## CdZn3Se4 (Cm), at 12 GPa
DFT (PBE) results
electron band mass: 0.11 m_e

## cobalt(II,III) sulfide (Fd3̄m, No. 227), +1% biaxial strain in the (001) plane
MACE-MPA-0 (machine-learned potential) results
V/N: 14 Å³/atom
lab value: unstrained Co3S4 (Fd-3m): volume = 14.91 Å³/atom (diffraction)

## MoPt2-type VNi₂, -0.5% biaxial strain in the (100) plane
DFT (r2SCAN) results
longest V–X distance (X = first-shell neighbor): 2.517 Å
ε⊥ (normal to the (100) plane): 0.466 %

## PbSnSSe (Pm, No. 6), -3% biaxial strain in the (001) plane
rev-vdW-DF2 results
energy difference ΔE with respect to the unstrained lattice: 14.31 meV atom⁻¹
average in-plane normal stress (+ tensile, − compressive): -2.922 GPa

## Sb2SeTe2, sheet
DFT (PBE) results
remark: without LO-TO splitting
highest Γ-point phonon frequency: 178 1/cm

## InGa₃TeSe₃ (P3m1, No. 156), +3% uniaxial strain along [11-20], other dimensions held
PBE+D3(BJ) results
average nearest-neighbor distance: 2.550 Å
shortest center-to-vertex distance in the In coordination polyhedron: 2.620 Å
longest In–X distance (X = first-shell neighbor): 2.794 Å

## Bi₅AsSe₃Te₃ (P3m1, No. 156)
PBE+D3(BJ) results
remark: doubtful: the gap is so narrow that the bands may be inverted
electron band mass: 0.23 m_e

## HgZnSeTe (P3m1, No. 156)
SevenNet-l3i5 (machine-learned potential) results
elastic modulus C44: 12.50 GPa
νH: 0.351
vL (polycrystal): 2.912 km s⁻¹
polycrystalline transverse sound velocity: 1.397 km s⁻¹
elastic-constant Debye temperature TD: 150.1 K

## AuCrS₂ (R3̄m, No. 166)
DFT (r2SCAN) results
hole effective mass (harmonic mean over directions): 0.490 m_e
maximum atom-resolved spin moment: 2.772 μB

## arsenic(III) selenide (R3̄m, No. 166)
PBE+D3(BJ) results
ρ: 5.749 g/cc
average nearest-neighbor distance: 2.657 Å
lattice parameter a: 3.772 Å
cell length c: 27.20 Å
⟨d⟩ from the As site to its 6 NNs: 2.705 Å
lab value: As2Se3 (amorphous): density = 4.62 g/cm³ (290 K)

## HgAlInTe₂Se₂ (C2, No. 5)
PBE+D4 results
electron band mass: 0.12 m_e

## MoReSe₄ (P6̄m2, No. 187)
MACE-MPA-0 (machine-learned potential) results
remark: doubtful: it includes the strain energy of another functional's geometry
heat of formation: -0.4 eV per atom

## Ge₂SbAlS₅ (P3m1, No. 156)
DFT-LDA results
V/N: 19 Å³/atom

## ScGaSe₂Te (R3m, No. 160)
PBE+D3(BJ) results
V/N: 24 Å³/atom

## germanium oxide (I4̄m2, No. 119), +2% biaxial strain in the (100) plane, other dimensions held
DFT-LDA results
energy difference ΔE with respect to the unstrained lattice: 2.441 meV atom⁻¹
average in-plane normal stress (+ tensile, − compressive): 1.142 GPa

## CrFeZnAl (P4mm, No. 99)
SevenNet-0 (machine-learned potential) results
lowest ω_opt(Γ) (< 0 if imaginary): 116.7 1/cm